{"formula": "Si2CGe", "sg": "Pm", "case": "-2.25% biaxial strain in the (001) plane", "xc": "DFT-PBEsol", "longest C bond length in the first coordination shell [Å]": 1.967, "lattice strain perpendicular to the (001) planes [%]": 1.260}
{"formula": "Mo3ReS5Se3", "sg": "Pm", "case": "+1.5% biaxial strain in the (001) plane, other dimensions held", "xc": "optB86b-vdW", "average DOS within approximately ±0.4 eV of the Fermi level [states/eV per atom]": 0.289}
{"formula": "ThCr2Si2-type LaNi2As2", "xc": "DFT-PBEsol", "crystallographic density Dx [g cm⁻³]": 8.043, "⟨dNN⟩ [Å]": 2.522, "cell parameter a [Å]": 4.101, "lattice constant c [Å]": 9.971, "average of the 5 shortest interatomic distances from the As site [Å]": 2.418, "expt.": "c = 9.93 Å (tetragonal ThCr2Si2-type, diffraction)"}
{"formula": "3C-SiC", "sg": "F-43m", "case": "+1.5% biaxial strain in the (001) plane, other dimensions held", "xc": "DFT-PBE", "electron effective mass [m_e]": 0.30, "expt.": "unstrained SiC (3C, F-43m): electron mass = 0.32 m_e (conductivity)"}
{"formula": "Ca3IrNiO7", "sg": "I4mm", "xc": "PBE+U", "E_form [eV/atom]": -2.2}
{"formula": "Hf3VCN3", "sg": "Amm2", "case": "spins alternating (001) planes", "xc": "optB88-vdW", "remark": "doubtful: it includes the strain energy of another functional's geometry", "energy relative to the ferromagnetically initialized configuration [meV per V atom]": 10.15}
{"formula": "CdHgZnS3", "sg": "P3m1", "case": "-2% biaxial strain in the (0001) plane", "xc": "PBE0@PBE", "computed lowest direct bandgap [eV]": 2.054}
{"formula": "CaLa2NbO6", "sg": "P21/c", "xc": "DFT-PBEsol", "crystallographic density Dx [g cm⁻³]": 6.085, "⟨dNN⟩ [Å]": 2.130, "cell parameter a [Å]": 5.713, "lattice constant b [Å]": 5.948, "lattice constant c [Å]": 9.903, "cell angle beta (conventional cell) [deg]": 124.7}
{"formula": "rhombohedral BiAlO3", "sg": "R3c", "case": "+2% biaxial strain in the (0001) plane, other dimensions held", "xc": "DFT-PBE", "computed band gap [eV]": 2.9}
{"formula": "SnMoTe4", "sg": "P-6m2", "xc": "DFT (LDA)", "average DOS within approximately ±0.2 eV of the Fermi level [states/eV per atom]": 0.400}
{"formula": "AuInTe2", "sg": "P-6m2", "case": "at 2 GPa", "xc": "LAK", "computed band gap [eV]": 0.0}
{"formula": "Hf3ZrS5Se3", "sg": "Pm", "case": "+4.5% uniaxial strain along [100]", "xc": "PBE+D3(BJ)", "longest Zr bond length in the first coordination shell [Å]": 2.737, "average Poisson strain [%]": -0.781}
{"formula": "SrCaSn2O6", "sg": "Pmma", "case": "Pmma order with 33% unlike pairs", "xc": "DFT-HSE06", "remark": "doubtful: it includes the strain energy of another functional's geometry", "energy per atom referenced to the Imm2 atomic arrangement [meV per atom]": 3.106}
{"formula": "PbTiO3", "sg": "Amm2", "xc": "DFT-r2SCAN", "computed lowest direct bandgap [eV]": 2.708}
{"formula": "aluminum niobate", "sg": "P-4m2", "xc": "DFT-HSE06", "computed band gap [eV]": 3.6}
{"formula": "HfNb3O8", "sg": "Immm", "xc": "DFT-r2SCAN", "average DOS within approximately ±0.4 eV of the Fermi level [states/eV per atom]": 0.532}